| formula | space group | functional | computed E_g [eV] | lab value |
|---|---|---|---|---|
| ordered ZnTe0.5S0.5 | No. 8 | hybrid DFT (HSE06) | 2.16 | ZnTe0.5S0.5 (alloy): band gap = 2.36 eV |
| Ba6Mo3O12(SO6) | R3 | hybrid DFT (HSE06) | 4.14 | - |
| CaIrO3-type alumina | No. 63 | GW (G₀W₀@r2SCAN) | 7.87 | Al2O3 (α, R-3c): band gap = 8.7 eV (single crystal) |
| Sr3NiZn2 | No. 62 | DFT (r2SCAN) | 0.00 | - |
| Cs4CaI6 | No. 167 | hybrid DFT (HSE06) | 4.90 | - |
| Mg3MoN4 | No. 31 | DD-RSH-CAM with spin-orbit coupling | 5.09 | - |
| Ca2Sb2S5 | No. 14 | hybrid DFT (HSE06) | 2.14 | - |
| Ag2HgSiSe3S | No. 8 | HSE06+D3 | 1.17 | - |
| Mg2ZnAs2 | No. 156 | G0W0 with spin-orbit coupling | 1.34 | - |
| Sc3SbTe3 | No. 214 | DFT (r2SCAN) | 0.00 | - |
| Li7MnTa8O24 | No. 12 | hybrid DFT (HSE06) | 0.63 | - |
| Ca3Ag2Cl8 | C2/m | hybrid DFT (HSE06) | 4.87 | - |
| YAsP4 | No. 11 | DD-r2SCANH with spin-orbit coupling | 0.78 | - |
| ordered GeTe0.75Se0.25 | No. 13 | G0W0 with spin-orbit coupling | 0.50 | - |
| LaSbO4 | C2/c | hybrid DFT (HSE06) | 4.27 | - |
| half-Heusler ZrNiSn | F-43m | hybrid DFT (HSE06) | 0.58 | band gap = 0.5 eV (half-Heusler, single crystal, angle-resolved photoemission spectroscopy) |